{"compound": "rhombohedral BTO", "method": "GW (G0W0 from PBE)", "calculated minimum direct energy gap [eV]": 4.747, "experiment": "BaTiO3 (tetragonal, P4mm): smallest direct gap = 3.13 eV (single crystal, 298 K, from k^2 extrapolation, optical absorption edge)"}
{"compound": "Mg4PbSiO8", "space_group": "F-43m, cubic", "method": "optB88-vdW", "calculated minimum direct energy gap [eV]": 1.479}
{"compound": "WMoS4", "system": "two-dimensional structure, +1% in-plane biaxial strain", "method": "WC", "calculated minimum direct energy gap [eV]": 1.587}
{"compound": "ilmenite-type MnGeO3", "space_group": "R-3", "method": "PBE+U", "calculated minimum direct energy gap [eV]": 1.812}
{"compound": "perovskite cesium cadmium fluoride", "system": "+2% [110] uniaxial strain", "method": "PBE0@PBE", "calculated minimum direct energy gap [eV]": 7.412}
{"compound": "AlB3N4", "space_group": "Imm2, orthorhombic", "system": "under an applied pressure of 1 GPa", "method": "r²SCAN+rVV10", "calculated minimum direct energy gap [eV]": 3.468}
{"compound": "Sc2Ga3AlN6", "space_group": "P3m1, trigonal", "method": "PBE0", "calculated minimum direct energy gap [eV]": 3.881}
{"compound": "ZnSnS3", "space_group": "R-3", "method": "PBE+D3(BJ)", "calculated minimum direct energy gap [eV]": 1.275}
{"compound": "cubic LaAlO3", "space_group": "Pm-3m", "method": "PBE0@PBE", "calculated minimum direct energy gap [eV]": 6.037, "experiment": "LaAlO3 (perovskite, R-3c): band gap = 5.6 eV"}
{"compound": "SiGe", "space_group": "Imm2", "system": "-1% biaxial strain in the (001) plane", "method": "B3PW91", "calculated minimum direct energy gap [eV]": 1.118}
{"compound": "orthorhombic-I hafnia", "system": "+0.8% isotropic strain within the (001) plane", "method": "DFT-LDA", "calculated minimum direct energy gap [eV]": 3.792, "experiment": "unstrained HfO2 (phase not stated): smallest direct gap = 5.9 eV"}
{"compound": "InGaAl4Sb6", "space_group": "P3m1, trigonal", "method": "GLLB-SC", "calculated minimum direct energy gap [eV]": 0.669}
{"compound": "InSe", "system": "sheet, +0.75% biaxial strain in its plane", "method": "DFT (PBE)", "calculated minimum direct energy gap [eV]": 1.316}
{"compound": "Ge3Si3N8", "space_group": "C2, monoclinic", "system": "-1% [100] uniaxial strain", "method": "HSE06@PBE", "calculated minimum direct energy gap [eV]": 4.374}
{"compound": "Au4SSe", "space_group": "Amm2", "method": "PBE0", "calculated minimum direct energy gap [eV]": 1.713}
{"compound": "NaBiO2", "space_group": "P21/m", "method": "HSE06@PBE", "calculated minimum direct energy gap [eV]": 2.872}
{"compound": "KLaTi2O6", "space_group": "P4/mmm, tetragonal", "system": "+2.4% isotropic strain within the (001) plane", "method": "hybrid DFT (HSE06)", "calculated minimum direct energy gap [eV]": 3.438}
{"compound": "AuCl", "space_group": "I41/amd", "method": "PBE0@PBE", "calculated minimum direct energy gap [eV]": 2.713}
{"compound": "tetragonal perovskite strontium hafnate", "method": "DFT (r2SCAN)", "calculated minimum direct energy gap [eV]": 4.705, "experiment": "SrHfO3 (Pnma): band gap = 6.1 eV (film, spectroscopic ellipsometry)"}
{"compound": "YNbO4", "space_group": "I-4m2", "system": "+2.4% biaxial strain in the (100) plane", "method": "HSE06@PBE", "calculated minimum direct energy gap [eV]": 4.238, "experiment": "unstrained YNbO4 (monoclinic fergusonite, C2/c): band gap = 4.55 eV (powder, UV-vis diffuse reflectance)"}
{"compound": "rock-salt CsCl", "space_group": "Fm-3m", "method": "GW (G0W0 from PBE)", "calculated minimum direct energy gap [eV]": 7.497, "experiment": "CsCl (CsCl type, Pm-3m): band gap = 8.3 eV (mostly low-temperature values)"}
{"compound": "CdHgBe2S4", "space_group": "P3m1, trigonal", "system": "+1.5% strain along the [0001] axis, no transverse cell relaxation", "method": "WC", "calculated minimum direct energy gap [eV]": 0.727}
{"compound": "Zn2SeS", "space_group": "P-4m2, tetragonal", "method": "DFT (PBE)", "calculated minimum direct energy gap [eV]": 1.669}
{"compound": "sulvanite-type Cu3TaSe4", "space_group": "P-43m", "method": "PBE0", "calculated minimum direct energy gap [eV]": 3.773}